MnFeTi2O6 (P1) by r²SCAN+U => formation energy -2.7 eV/atom
RuNiLaSi2 (I-4m2) by r2SCAN => formation energy -0.8 eV/atom
SnCl2 (Pmn2_1) by r²SCAN+rVV10 => formation energy -1.2 eV/atom; vs experiment: SnCl2 (Pnma): formation enthalpy = -328 kJ/mol, or -1.13 eV/atom (298 K)
RbLuAgTe4 (P4/nmm) by PBEsol => formation energy -0.7 eV/atom
NbHo3O7 (Cm) by PBE => formation energy -3.3 eV/atom
Zr2Sc3P4 (R-3m) by r2SCAN => formation energy -1.4 eV/atom
V2SrO6 (Cmc2_1) by r2SCAN => formation energy -2.8 eV/atom
Ru2BaP2 (I4/mmm) by r2SCAN => formation energy -1.1 eV/atom
Fe2O3 (C2/c) by r²SCAN+U => formation energy -1.7 eV/atom; vs experiment: Fe2O3 (hexagonal hematite, R-3c): formation enthalpy = -823 kJ/mol, or -1.706 eV/atom (thermochemical tables)
Ni6SiSe2 (I4mm) by r2SCAN => formation energy -0.3 eV/atom
Mo2SeI2 (P1) by r2SCAN => formation energy -0.5 eV/atom
AlFeSr3O7 (I4mm) by r2SCAN => formation energy -2.7 eV/atom
Au2HgSeS (Cm) by r²SCAN+rVV10 => formation energy -0.1 eV/atom
Tl2SnSe5 (I4/mcm) by r2SCAN => formation energy -0.3 eV/atom
CuAgNa2F6 (P2_1/c) by r2SCAN => formation energy -2.2 eV/atom
Tc4Fe3CaO12 (Im-3) by r2SCAN => formation energy -1.7 eV/atom
Sr2Co2O5 (Pnma) by r²SCAN+U+rVV10 => formation energy -2.1 eV/atom
LuCo4B4 (P42/n) by r2SCAN => formation energy -0.4 eV/atom
Lu12Ni2Sn2Si (I4/mmm), no spin by r2SCAN => formation energy -0.4 eV/atom
Fe3Te (P4/nmm) by r²SCAN+rVV10 => formation energy 0.1 eV/atom
Cs2PtCr2S4 (Cmme) by PBE => formation energy -0.8 eV/atom
Cr2CaSe4 (Fd-3m) by r2SCAN => formation energy -1.1 eV/atom
Pd2Ti (I4/mmm) by r2SCAN => formation energy -0.6 eV/atom
Pt4Ti3As4 (P-43m) by r2SCAN => formation energy -0.8 eV/atom